First-principles data

At the BEEF-vdW level, the (100) surface of phi-AgIn2 (space group I4/mcm) (13.6 Å film) shows a density of states within about 0.2 eV of the Fermi level of 0.461 states/eV per atom.
According to SOGGA11, an In(V) center in zircon-type LuVO4 (on 1 of 6 sublattice sites) (remark: doubtful: it includes the strain energy of another functional's geometry) has a substitution energy of 9.43 eV.
At the HSE level, a (110) slab of Cs2NaTiF6 (space group No. 225) (12.3 Å thin film) shows a magnetic moment of 0.10 μB/atom.
According to GGA-PBEsol, a Ti(V) center in B2 VRu (space group No. 221) (on 1 of 16 sublattice sites) has a density of states within about 0.4 eV of the Fermi level of 1.585 states/eV per atom.
At the r2SCAN+D3(BJ) level, a sheet of PtSSe (space group No. 12) (4-layer) shows a cleavage energy of 0.46 J/m2.
At the HSE level, SrAgBi (space group No. 216) shows a volume of 30.7 Å³/atom. When SrAgBi (P63/mmc) is measured, the volume is 29.10 Å³/atom (diffraction).
According to GGA-PBEsol, a neutral Vac(Ge) center in SrMg2PtGe (space group No. 107) (periodic cell with 25 atoms) has a density of states within about 0.4 eV of the Fermi level of 0.424 states/eV per atom.
According to HSE, a (11-20) slab of ScNbC2 (space group No. 194) (4.8 Å thin film) (remark: doubtful: it includes the strain energy of another functional's geometry) has a surface energy of 2.90 J/m2.
At the r²SCAN level, GaAl5As6 (space group No. 115) shows a median energy of the optical transitions of 4.830 eV.
At the DFT-LDA level, a (100) slab of BiBO3 (space group No. 14) (12.4 Å thin film) (remark: doubtful: it includes the strain energy of another functional's geometry) shows a surface energy of 0.37 J/m2.
At the r2SCAN+SOC level, LuAgSn (space group No. 157) shows a density of states within about 0.4 eV of the Fermi level of 0.157 states/eV per atom.
At the AM05 level, Rb2InBiI6 (space group No. 146) (remark: doubtful: it includes the strain energy of another functional's geometry) shows a formation energy of -0.96 eV/atom.